- rhombohedral Sr$_{24}$V$_{15}$O$_{64}$As [R3m, #160]: DFT-HSE06 calculated band gap with SOC 5.28 eV
- triclinic SnAl$_{8}$Mg$_{7}$O$_{8}$N$_{8}$ [P1, #1]: DFT-HSE06 calculated band gap with SOC 3.54 eV, D$_{calc}$ 3.40 g/cm3, formation energy with respect to competing phases 148 meV/atom
- Mg15SnSe8S8 [Fmm2]: r2SCANh calculated band gap with SOC 2.27 eV, D$_{calc}$ 2.86 g/cm3, formation energy with respect to competing phases 64 meV/atom
- Sr24TiGe7O40 [Imm2]: r2SCANh calculated band gap with SOC 4.42 eV, D$_{calc}$ 5.15 g/cm3, formation energy with respect to competing phases 30 meV/atom
- rhombohedral Zr$_{16}$Bi$_{15}$SbO$_{56}$ [R$\bar{3}$m, #166]: DFT-HSE06 calculated band gap with SOC 2.83 eV
- monoclinic GaIn$_{7}$La$_{24}$O$_{48}$ [Cm, #8]: r2SCANh calculated band gap with SOC 4.20 eV, D$_{calc}$ 6.33 g/cm3, formation energy with respect to competing phases 28 meV/atom
- Pb8Ti7GeO32 [Fmm2]: DFT-HSE06 calculated band gap with SOC 2.60 eV, D$_{calc}$ 7.48 g/cm3, formation energy with respect to competing phases 97 meV/atom
- triclinic Ir$_{6}$Sc$_{17}$BiO$_{36}$ [P1, #1]: r2SCANh calculated band gap with SOC 2.96 eV, D$_{calc}$ 6.32 g/cm3, formation energy with respect to competing phases 66 meV/atom
- monoclinic TlSc$_{31}$O$_{64}$ [Cm, #8]: DFT-HSE06 calculated band gap with SOC 4.48 eV
- herzenbergite (tin monosulfide), temperature: 300, carriers: holes, doping: 19: r2SCAN's bands with HSE06's correction to the gap (with spin-orbit coupling) calculated band gap with SOC 1.09 eV; vs lab value: band gap = 1.16 eV (orthorhombic (GeS-type, Pnma), single crystal, 20 K, x-polarised optical absorption)
- rhombohedral Zr$_{16}$GaBi$_{15}$O$_{56}$ [R$\bar{3}$m, #166]: DFT-HSE06 calculated band gap with SOC 3.39 eV
- Al32BiSb15P16 [I-4, No. 82]: HSEsol calculated band gap with SOC 1.54 eV, D$_{calc}$ 3.65 g/cm3, formation energy with respect to competing phases 36 meV/atom
- PrSc24In7S48 [R3]: r2SCANh (remark: 4f levels left out) calculated band gap with SOC 2.35 eV
- monoclinic Sn$_{15}$TiZn$_{8}$O$_{40}$ [Cm, #8]: HSEsol calculated band gap with SOC 3.08 eV, D$_{calc}$ 6.14 g/cm3, formation energy with respect to competing phases 82 meV/atom
- monoclinic Cu$_{15}$Ba$_{16}$KO$_{24}$ [Cm, #8]: r2SCANh calculated band gap with SOC 3.09 eV, D$_{calc}$ 5.01 g/cm3, formation energy with respect to competing phases 40 meV/atom
- rhombohedral HfBa$_{4}$O$_{6}$ [R$\bar{3}$c, #167], temperature: 300, carriers: electrons, doping: 19: r2SCAN's bands with HSE06's correction to the gap (with spin-orbit coupling) calculated band gap with SOC 4.51 eV
- Ca15Bi32GeO64 [C2/m]: DFT-HSE06 calculated band gap with SOC 1.84 eV
- triclinic Ga$_{9}$As$_{8}$N [P1, #1]: DFT-HSE06 calculated band gap with SOC 0.62 eV, D$_{calc}$ 5.38 g/cm3, formation energy with respect to competing phases 89 meV/atom
- triclinic Ga$_{8}$Cd$_{15}$Ag$_{8}$GeS$_{32}$ [P1, #1]: r2SCANh calculated band gap with SOC 1.71 eV, D$_{calc}$ 4.65 g/cm3, formation energy with respect to competing phases 17 meV/atom
- monoclinic TaAg$_{24}$P$_{7}$Se$_{32}$ [Cm, #8]: r2SCANh calculated band gap with SOC 1.50 eV, D$_{calc}$ 5.76 g/cm3, formation energy with respect to competing phases 9 meV/atom
- hexagonal Sn$_{12}$PbBa$_{3}$O$_{16}$ [P$\bar{6}$, #174]: r2SCANh calculated band gap with SOC 2.43 eV, D$_{calc}$ 6.25 g/cm3, formation energy with respect to competing phases 72 meV/atom
- triclinic Al$_{15}$InAg$_{16}$Se$_{8}$S$_{24}$ [P1, #1]: r2SCANh calculated band gap with SOC 2.81 eV, D$_{calc}$ 4.26 g/cm3, formation energy with respect to competing phases 11 meV/atom
- monoclinic Pt$_{7}$Na$_{16}$GeH$_{16}$F$_{64}$ [C2/m, #12]: DFT-HSE06 calculated band gap with SOC 4.59 eV
- triclinic Sc$_{6}$Bi$_{17}$LaO$_{36}$ [P1, #1]: r2SCANh calculated band gap with SOC 3.30 eV, D$_{calc}$ 7.82 g/cm3, formation energy with respect to competing phases 71 meV/atom